With r2SCAN, against HSE06's band edges, we obtain for sodium at an interstitial site (Na_i) in hexagonal BaSn3O4 (No. 190) a position of the defect's donor level below E_CBM of 0.27 eV, an acceptor ionization energy ΔEA from the valence band edge of 2.30 eV and a depth ΔE of the deepest defect level from the closer of Ec and Ev of 0.27 eV.
With r2SCAN+rVV10, we obtain for Cd2CoBr6 (P-31m) a layer exfoliation energy of 12.9 meV Å⁻² and an exfoliation energy excluding the vdW contribution of 1.96 meV Å⁻².
With DFT (r2SCAN), we obtain for rhombohedral Ga4C3 (No. 166) a calculated minimum direct band gap of 1.47 eV.
With DFT (r2SCAN), we obtain for the (20-21) surface of Y3In (P63/mmc) a work function of 3.3 eV.
Calculations on tetragonal Cd2SnGeP4 (No. 82) with DFT (r2SCAN) yield a ρ of 4.68 g/cm3, an E_compound − E_competing phases of 4 meV per atom and a cohesive energy of 3.02 eV atom⁻¹.
With DFT (r2SCAN), we obtain for the (02-21) facet of rhombohedral Nb8Rh (No. 148) a surface energy σ of 2.6 J m-2.
With r2SCAN+rVV10, we obtain for CON6 (Pnma) an E_f of 0.3 eV atom⁻¹.
Calculations on trigonal V3Mn2Ru (No. 164) with DFT (r2SCAN) yield a calculated electronic band gap of 0.0 eV.
Calculations on cubic Mg32Si15P (No. 229) (nonmagnetic calculation) with r2SCANh yield an E_f of -0.2 eV atom⁻¹.
With r2SCAN+rVV10, we obtain for tetragonal Mg2Ag3 (No. 139) a cell volume per atom of 18 Å³/atom.
Calculations on the (321) surface of Nb6OsPd (Pm-3) with DFT (r2SCAN) yield a surface energy σ of 2.7 J m-2.
Calculations on Zn3SeS2 (P3m1) with DD-r2SCANH with spin-orbit coupling yield a DD-r²SCANH Eg(min. direct) − Eg(fundamental) of 0.00 eV.
With DFT (r2SCAN), we obtain for cubic Sc3AuN (No. 221) an E_f of -1.3 eV atom⁻¹.
With DFT (r2SCAN), we obtain for tetragonal KMgIn3 (No. 119) a rigidity modulus of 18 GPa and a Young modulus of 46 GPa.
With the study of adsorption in BEEF-vdW (on RPBE's structures), we obtain for the (130) surface of Nb4SiC2 (Cmcm) a BEEF-vdW ensemble spread of the H* binding energy of 0.07 eV.
Calculations on the (001) facet of tetragonal AgIn3As2Te2 (No. 115) with DFT (r2SCAN) yield a VBM depth below vacuum of 5.5 eV.
Calculations on the (101) facet of tetragonal Mg2TeS (No. 122) with DFT (r2SCAN) yield a surface energy σ of 0.6 J m-2.
Calculations on rhombohedral NaLuO2 (No. 166) with G0W0 from r2SCAN yield a calculated Eg,dir − Eg (G0W0, no excitonic effects) of 0.00 eV.
Calculations on the (10-10) facet of hexagonal ErRhSn (No. 189) with DFT (r2SCAN) yield a surface energy σ of 1.4 J m-2.
Calculations on orthorhombic MnPd2 (No. 65) with DFT (r2SCAN) yield a net magnetization of 0.0 μB per atom.
With the study of a defect (r2SCAN, against HSE06's band edges), we obtain for Be on In's site in InAlP2 (P-4m2) a defect formation enthalpy at mid-gap EF under the growth conditions most favourable to the defect of 0.25 eV.
With r2SCAN0, we obtain for monoclinic Bi11MnF36 (No. 5) an E_f of -2.6 eV atom⁻¹.
With DFT (r2SCAN), we obtain for cubic Mg6Bi2PN (No. 225) a rigidity modulus of 42 GPa and a Young modulus of 103 GPa.
With DFT (r2SCAN), we obtain for chlorine at an interstitial site (Cl_i) in A15 Nb3Te an Eb of one added Cl atom of -3.56 eV, a relaxation volume of one Cl interstitial of 31.9 Å^3 and a change in the cell's net magnetic moment due to a single chlorine interstitial of 0.00 Bohr magnetons.
Calculations on the (100) facet of tetragonal Fe3Co4Ga (No. 123) with DFT (r2SCAN) yield a r2SCAN E_ads(H2O, molecular) of -0.50 eV.
With DFT (r2SCAN), we obtain for hexagonal Ti2Nb2GaC3 (No. 194) a calculated electronic band gap of 0.0 eV.
Calculations on mitrofanovite Pt3Te4 with rev-vdW-DF2 yield a net magnetization of 0.0 μB per atom.
With DFT (r2SCAN), we obtain for monoclinic Ag16Cd7CrSi8O32 (No. 5) a bulk modulus B of 82 GPa.
Calculations on MgCuAs (Pnma) with the study of doping limits (r2SCAN, against HSE06's band edges) yield an n-type pinning energy below the CBM of 0.522 eV and an EF − EV at the p-type doping limit of -0.98 eV.
With DFT (r2SCAN), we obtain for orthorhombic BaLa2O4 (No. 62) an E_f of -3.4 eV atom⁻¹.
Calculations on monoclinic manganese metavanadate with DFT (r2SCAN) yield a cell volume per atom of 11 Å³/atom. Measurements on it find a volume of 11.39 Å³/atom (diffraction).
Calculations on monoclinic Pd5S2 (No. 15) with DFT (r2SCAN) yield a cell volume per atom of 15 Å³/atom.